Calculated properties

formula	symmetry	case	functional	remark	volume [Å3/atom]	lab value
tetragonal CuIn	P4/mmm	P4/mmm before relaxation	DFT (PBEsol)	-	16.7	-
FeVN2Cl2	P-6m2	+1% uniaxial strain along [1-100]	rev-vdW-DF2	-	15.4	-
PbBrI	P3m1	-	r2SCAN+rVV10	-	38.5	-
tetragonal thallium(III) arsenate	I-4	-	DFT (PBEsol)	-	18.0	-
cubic iron	Fm-3m	-	DFT (PBEsol)	doubtful	9.8	Fe (Im-3m): volume 11.77 Å³/atom (300 K, diffraction)
monoclinic SnSi4Ge5	Cm	uniaxially strained by +4.5% along [001]	SevenNet-l3i5 (machine-learned potential)	-	23.7	-
cubic Sn7C	P-43m	ε_biax = -1.5% in the (001) plane	r2SCAN meta-GGA	-	29.4	-
Ga2Al2AsP3	Fmm2	-	GFN1-xTB (tight binding)	-	22.0	-